Simulation summary

Crystal & Symmetry & Case & Functional & Remark & Result & experimental value \\
\hline
ordered WS$_{0.5}$Te$_{1.5}$ & Pm, #6 & nanosheet, 1-layer & r²SCAN+D3(BJ) & - & average distance from each atom to its closest neighbor 2.627 Å; z$_{max}$ − z$_{min}$ of the atomic positions 4.168 Å; lattice parameter along the a axis 3.402 Å; lattice parameter b 6.048 Å & - \\
TaCo$_6$Ga & P4/mmm, #123 & - & GGA-PBEsol & - & V/N 11.3 Å³/atom & - \\
(001) PdAu$_2$Al$_6$ surface & Immm, #71 & 6.3 Å thick film & r²SCAN & - & work function 4.58 eV & - \\
MoAl & P4/nmm, #129 & - & TM & - & D(E) averaged from about 0.4 eV below to about 0.4 eV above E$_F$ 0.537 states/eV per atom & - \\
(100) CaB$_2$C$_2$ surface & I4/mcm, #140 & 5.3 Å thick film & revTPSS & - & theoretical minimum direct energy gap 2.007 eV & - \\
BeHgGeSe$_4$ & I-4, #82 & - & HSE06 & - & theoretical widest band gap in the vicinity of the Fermi level 1.721 eV; theoretical HOMO-LUMO energy gap ΔE$_{HL}$ 1.721 eV & - \\
beta-bismuth ferrite & - & - & GGA-PBEsol & not the ground state; doubtful & V/N 11.4 Å³/atom & BiFeO3 (R3c): volume = 12.40 Å³/atom (10 K, diffraction) \\
(100) KGdPdO$_3$ surface & C2/m, #12 & 6.3 Å thick film & r²SCAN & - & maximum site-projected spin moment 6.747 μB & - \\
CaPtGa$_2$ & Cmcm, #63 & - & GGA-PBEsol & - & ΔE$_f$ -0.80 eV per atom & - \\
Ba$_3$Hf$_2$MnO$_9$ & P-3m1, #164 & neutral H at an interstitial site, 30-atom host supercell & GGA-PBEsol & doubtful: the moment doesn't fit the electron count, so bands are partly filled on this k-mesh & theoretical widest band gap in the vicinity of the Fermi level 1.259 eV; theoretical HOMO-LUMO energy gap ΔE$_{HL}$ 0.000 eV & - \\
(010) V$_2$Ti$_2$O$_7$ surface & P-1, #2 & 10.0 Å thick film & HSEsol & - & theoretical band-gap energy 2.06 eV & - \\
(100) In$_3$PAs$_2$ surface & Imm2, #44 & 8.5 Å thick film & r²SCAN & - & surface energy 0.60 J/m² & - \\
Zr$_2$AuGe$_2$ & P4/mbm, #127 & - & r²SCAN+SOC & - & D(E) averaged from about 0.2 eV below to about 0.2 eV above E$_F$ 0.363 states/eV per atom & - \\
ordered InBiS$_{0.5}$Se$_{0.5}$Te$_2$ & Cm, #8 & - & r²SCAN & - & conduction-band effective mass 0.20 m_0 & - \\
ordered SnS$_{1.5}$Te$_{0.5}$ & Pmc2$_1$, #26 & nanosheet, layer count 2 & PBEsol+D3(BJ) & - & D(E) averaged from about 0.2 eV below to about 0.2 eV above E$_F$ 0.140 states/eV per atom & - \\
NiGeO$_3$ & R-3, #148 & - & HSE03 & - & net magnetic moment μ 0.40 μB per atom & - \\
(001) Pd$_2$Zn$_3$Al$_2$ surface & C2/m, #12 & 12.6 Å thick film & BLYP & doubtful: it includes the strain energy of another functional's geometry & surface energy 0.79 J/m² & - \\
CoPdNi5 & R3m & (11-20) surface, 6.3 Å film & GGA-PBEsol & - & average distance from each atom to its closest neighbor 2.373 Å; film thickness t from the outermost nuclear positions 5.549 Å; shortest interatomic distance d$_{min}$ 2.297 Å & - \\
Sr2TiPtO6 & I4/m & Ga substituting for Pt, 1 in 4 & GGA-PBEsol & doubtful: the moment doesn't fit the electron count, so bands are partly filled on this k-mesh & cell spin magnetic moment 0.550 μB; maximum site-projected spin moment 0.101 μB & - \\
Ge2Si3 & I-4m2 & As substituting for Si (site 2 of 3), 1 in 18 & WC & doubtful: it includes the strain energy of another functional's geometry & substitution energy 0.57 eV & - \\
Hf3Ta2Ga3 & P-31m & neutral Hf vacancy, 48-atom cell & r²SCAN & - & mean radial displacement of the defect's first coordination shell (positive outward) -0.013 Å; largest displacement of a host atom 0.136 Å & - \\
CaF2-type platinum dialuminide & - & - & HSE06 & doubtful: it includes the strain energy of another functional's geometry & ΔE$_f$ -1.00 eV per atom & formation enthalpy = -252 kJ/mol (quoted from the de Boer and Pretorius compilations) \\
(10-10) Mg$_3$Y$_2$Au$_4$ surface & P-3m1, #164 & 8.2 Å thick film & r²SCAN+D3(BJ) & doubtful: the cells may differ in a second way, such as a distortion that only some of them made, so their differences needn't come from the stated change & work function 3.35 eV & - \\
Ta$_4$AlC$_3$ & P6$_3$/mmc, #194 & Cl-on-C substitution (site 1 of 2), 16.7% Cl-doped & HSE06 & - & D(E) averaged from about 0.4 eV below to about 0.4 eV above E$_F$ 0.312 states/eV per atom & - \\
Ni$_6$CuAl$_5$ & C2/m, #12 & Rh-on-Ni substitution (next to 7 Al, 1 Cu and 6 Ni), 1/12 substitution & r²SCAN & - & lattice parameter along the a axis 7.079 Å; lattice parameter b 12.04 Å; unit-cell edge length c 4.007 Å; mean dopant–neighbour distance over the 14 closest atoms 2.664 Å; ΔV$_{atom}$/V$_{atom}$ 1.317 % & - \\
ordered ZrSnS$_{3.5}$Se$_{0.5}$ & Pm, #6 & nanosheet, layer count 2 & LDA & doubtful: the gap is so narrow that the bands may be crossed or inverted & theoretical minimum direct energy gap 0.260 eV & - \\
MnFe3 & P63/mmc & (0001) surface, 7.8 Å film & TM & - & net magnetic moment μ 3.05 μB per atom & - \\
(10-11) Ir$_4$Rh surface & R-3m, #166 & 9.3 Å thick film & HSE06 & - & D(E) averaged from about 0.2 eV below to about 0.2 eV above E$_F$ 0.878 states/eV per atom & - \\
ZrCo$_3$Ni$_3$Si$_6$ & Cmm2, #35 & - & LAK & - & D(E) averaged from about 0.4 eV below to about 0.4 eV above E$_F$ 0.438 states/eV per atom; DOS spin polarization near E$_F$ -7.00 %; maximum site-projected spin moment 1.174 μB & - \\
CuTiGe & P6$_3$mc, #186 & - & HSE06 & - & D(E) averaged from about 0.2 eV below to about 0.2 eV above E$_F$ 0.297 states/eV per atom & - \\
SbTeSe & C2/m & (100) surface, 6.3 Å film & HSE06 & - & work function 5.52 eV & - \\
ordered TiTa$_{1.5}$Nb$_{0.5}$Mn$_3$ & I4mm, #107 & - & MACE-MPA-0 (machine-learned potential) & - & ΔE$_f$ -0.29 eV per atom & - \\